Simulation summary

CsPbCl2Br [P4/mmm] by GGA-PBEsol => lowest q = 0 optical phonon frequency ν_opt (minus sign if imaginary) -40.07 1/cm
GeSi3 [P3m1] by PET-OMAD-S (machine-learned potential) => lowest q = 0 optical phonon frequency ν_opt (minus sign if imaginary) 77.17 1/cm
GaScO3 [R-3c] by WC => lowest q = 0 optical phonon frequency ν_opt (minus sign if imaginary) -116.4 1/cm
Bi2RuFeO6 [R3] by PET-OMat-S (machine-learned potential) (remark: not the ground state) => lowest q = 0 optical phonon frequency ν_opt (minus sign if imaginary) 84.33 1/cm
rock-salt GeC [Fm-3m], biaxial ε∥ = -1.5%, (001) plane by PET-OMat-S (machine-learned potential) => lowest q = 0 optical phonon frequency ν_opt (minus sign if imaginary) -87.29 1/cm
SnSi7 [Amm2], +2% (001) biaxial strain, out-of-plane dimension fixed by GGA-PBEsol (remark: doubtful: differences from other cells or methods may come from unequal k-meshes, smearings or other settings) => lowest q = 0 optical phonon frequency ν_opt (minus sign if imaginary) 60.26 1/cm
RuNbN2 [P4/mmm], at 3 GPa by GGA-PBE => lowest q = 0 optical phonon frequency ν_opt (minus sign if imaginary) -246.6 1/cm
calcite-type CrBO3 by MACE-MPA-0 (machine-learned potential) => lowest q = 0 optical phonon frequency ν_opt (minus sign if imaginary) 251.2 1/cm
perovskite KMgF3 [Pm-3m] by GGA-PBEsol => lowest q = 0 optical phonon frequency ν_opt (minus sign if imaginary) 143.8 1/cm, mean clamped-ion dielectric constant 2.116, long-wavelength index of refraction (isotropic average) 1.455, birefringence Δn (ne − no) 0.000; vs expt.: electronic permittivity 1.85 (single crystal, infrared reflectivity at room temperature), refractive index 1.404 (powder, at 589 nm, grain immersion)
YPtSb [F-43m], +1% biaxial strain in the (001) plane by GGA-PBEsol => lowest q = 0 optical phonon frequency ν_opt (minus sign if imaginary) 127.2 1/cm
anatase TiO2, +2% (001) biaxial strain, out-of-plane dimension fixed by PBEsol+D3(BJ) => lowest q = 0 optical phonon frequency ν_opt (minus sign if imaginary) 84.04 1/cm, mean clamped-ion dielectric constant 6.722, long-wavelength index of refraction (isotropic average) 2.593, birefringence Δn (ne − no) -0.087; vs expt.: unstrained TiO2 (anatase, I41/amd): electronic permittivity 6.25 (at 600 nm), refractive index 2.6 (at 589 nm, single listed index), size of the birefringence 0.073 (at 589 nm, uniaxial negative)
MgO, biaxial ε∥ = +2.4%, (001) plane by GGA-PBEsol => lowest q = 0 optical phonon frequency ν_opt (minus sign if imaginary) 318.2 1/cm, mean clamped-ion dielectric constant 3.209, long-wavelength index of refraction (isotropic average) 1.791, birefringence Δn (ne − no) -0.025; vs expt.: unstrained MgO (Fm-3m): refractive index 1.736 (visible spectrum); unstrained MgO (NaCl type, Fm-3m): electronic permittivity 2.95 (infrared reflectivity oscillator fit)
BaSb2 [P6/mmm] by PET-MAD-S 1.6 (machine-learned potential) => lowest q = 0 optical phonon frequency ν_opt (minus sign if imaginary) -32.30 1/cm
hcp Ag [P63/mmc] by GFN1-xTB (tight binding) => lowest q = 0 optical phonon frequency ν_opt (minus sign if imaginary) 65.93 1/cm
delta′-NbN [P63/mmc] by PET-MAD-S 1.6 (machine-learned potential) => lowest q = 0 optical phonon frequency ν_opt (minus sign if imaginary) 174.8 1/cm
PbTe [P63/mmc], biaxial ε∥ = -3%, (0001) plane by GGA-PBE => lowest q = 0 optical phonon frequency ν_opt (minus sign if imaginary) -28.84 1/cm
hexagonal NiSe [P63/mmc], at 2.5 GPa by PET-OMat-S (machine-learned potential) => lowest q = 0 optical phonon frequency ν_opt (minus sign if imaginary) 107.8 1/cm
BaAl2TiO6 [R32] by LDA => lowest q = 0 optical phonon frequency ν_opt (minus sign if imaginary) -332.2 1/cm
SiZr2TiO8 [I-4] by SevenNet-0 (machine-learned potential) => lowest q = 0 optical phonon frequency ν_opt (minus sign if imaginary) 126.9 1/cm
MnPt [P4/mmm] by PET-OMat-S (machine-learned potential) (remark: not the ground state) => lowest q = 0 optical phonon frequency ν_opt (minus sign if imaginary) 165.4 1/cm
AgNiAl3 [P3m1] by EAM (force field) => lowest q = 0 optical phonon frequency ν_opt (minus sign if imaginary) 81.66 1/cm
HfTiO4 [I-4m2], -2.4% biaxial strain in the (001) plane, other dimensions held by GGA-PBE => lowest q = 0 optical phonon frequency ν_opt (minus sign if imaginary) 77.53 1/cm
GaAs, +2.25% shear deformation between [110] and [001] by Tersoff (force field) => lowest q = 0 optical phonon frequency ν_opt (minus sign if imaginary) 348.4 1/cm
WMoS2Se2 [P-6m2] by LDA => lowest q = 0 optical phonon frequency ν_opt (minus sign if imaginary) 28.89 1/cm
Co3Pd [R-3m] by PET-OMat-S (machine-learned potential) => lowest q = 0 optical phonon frequency ν_opt (minus sign if imaginary) 80.44 1/cm
Mg2PBr [P3m1], -3.6% (0001) biaxial strain, out-of-plane dimension fixed by GGA-PBE => lowest q = 0 optical phonon frequency ν_opt (minus sign if imaginary) 75.40 1/cm
Cu2TlSe2 [I4/mmm] by PET-OMat-S (machine-learned potential) => lowest q = 0 optical phonon frequency ν_opt (minus sign if imaginary) 32.66 1/cm
Fe5CoPtNi [P4/mmm] by MACE-MPA-0 (machine-learned potential) => lowest q = 0 optical phonon frequency ν_opt (minus sign if imaginary) 97.30 1/cm
MgI2 [R-3m], biaxial ε∥ = -0.8%, (0001) plane by PBE+D3(BJ) => lowest q = 0 optical phonon frequency ν_opt (minus sign if imaginary) 65.30 1/cm
CoPt2NiSi4 [Pm] by SevenNet-0 (machine-learned potential) => lowest q = 0 optical phonon frequency ν_opt (minus sign if imaginary) 62.46 1/cm
Mg2Sb2O7 [C2/m] by SevenNet-0 (machine-learned potential) => lowest q = 0 optical phonon frequency ν_opt (minus sign if imaginary) 18.07 1/cm
SnSe [Cmcm] by rVV10 => lowest q = 0 optical phonon frequency ν_opt (minus sign if imaginary) -55.17 1/cm